Compound	Space group	System	Theory	Remark	Result	lab value
ordered ZrS₀.₂₅Se₀.₂₅Te₁.₅	-	freestanding sheet	PBE+D3(BJ)	-	average nearest-neighbor distance 2.752 angstrom; thickness between the outermost atoms 10.35 angstrom; unit-cell edge length a 3.831 angstrom; b 6.668 angstrom; average Zr-site bond length (8 nearest neighbors) 3.061 angstrom	-
rhombohedral GeS (germanium monosulfide)	R3m	+2% uniaxial deformation along [0001]	MACE-MPA-0 (machine-learned potential)	-	ΔE vs. the undeformed cell 0.525 meV atom⁻¹; uniaxial tensile stress (negative in compression) 0.440 GPa	-
tetragonal Mg₇S₅Se₂	I4̄m2	-	SevenNet-l3i5+D3(BJ) (machine-learned potential)	-	isotropic shear modulus μ (Hill approximation) 16.77 GPa; polycrystalline Young's modulus (Hill) 45.83 GPa; C11 84.85 GPa; C12 36.37 GPa; C13 50.24 GPa; C33 70.32 GPa	-
NbWSe₄	-	freestanding sheet	DFT (PBEsol)	-	electron work function 5.40 eV	-
hexagonal Ti₄CrAlN₂	P6̄m2	+1% uniaxial deformation along [0001]	DFT (r2SCAN)	-	density of states N(E) averaged over approximately EF ± 0.2 eV 0.543 states/eV per atom; spin polarization near the Fermi level 12.55 %; largest atomic spin magnetic moment 2.940 Bohr magnetons	-
orthorhombic FeBi₆Ti₄O₁₈	Fmm2	-	PBE+U	-	total magnetic moment per atom 0.14 μB/atom	-
hexagonal YLuO₃	P6₃/mmc	-3.6% uniaxial deformation along [0001]	DFT (PBEsol)	-	ΔE vs. the undeformed cell 10.62 meV atom⁻¹; uniaxial tensile stress (negative in compression) -6.223 GPa	-
tetragonal Mo₃Fe₃Ga₂C₂	P4̄m2	-	RPBE	-	total magnetic moment per atom 0.51 μB/atom	-
GaYAs2	P3m1	-	MACE-MPA-0 (machine-learned potential)	-	atomic volume 28.7 A^3/atom	-
antifluorite magnesium plumbide	-	(001) plane strained biaxially by -1.5%	DFT (PBE)	-	ΔE vs. the undeformed cell 2.377 meV atom⁻¹; direction-averaged in-plane stress σip (positive for tension) -0.981 GPa	-
monoclinic GeSi₂N₄	P2₁/m	(001) plane strained biaxially by -3%	DFT (PBEsol)	-	maximum distance from Ge to its first-shell neighbors 1.831 angstrom; strain perpendicular to the (001) plane 2.247 %	-
rhombohedral PbHgSe₂	R3̄m	P = 1.5 GPa	DFT (PBE)	-	unit-cell edge length a 4.238 angstrom; cell parameter along the c axis 20.34 angstrom; ρ 8.907 g/cm3; average nearest-neighbor distance 2.943 angstrom; shortest Hg–neighbor distance in the first coordination shell 2.908 angstrom; maximum distance from Hg to its first-shell neighbors 2.908 angstrom	-
trigonal SnO₂ (tin dioxide)	P3₂21	with the lattice vectors of TiO₂	DFT (PBE)	without LO-TO splitting	top zone-centre optical mode 724 1/cm	unstrained SnO2 (P42/mnm): highest zone-centre phonon 781 cm⁻¹ (Raman)
monoclinic Mn₂SnMoO₇	Cm	(001) plane strained biaxially by -1%	MACE-MPA-0 (machine-learned potential)	doubtful: it relaxed to a cell whose proportions differ from the given one's by over 8%	atomic volume 14.8 A^3/atom	-
cubic CaSO₄ (calcium sulfate)	F4̄3m	-0.5% uniaxial deformation along [001]	DFT (PBE)	-	ΔE vs. the undeformed cell 0.021 meV atom⁻¹; uniaxial tensile stress (negative in compression) -0.050 GPa	-
rock-salt ScN	Fm-3m	-	SevenNet-0 (machine-learned potential)	without LO-TO splitting	top zone-centre optical mode 217 1/cm	ScN (Fm-3m): highest zone-centre phonon 340.7 cm⁻¹ (film, spectroscopic ellipsometry)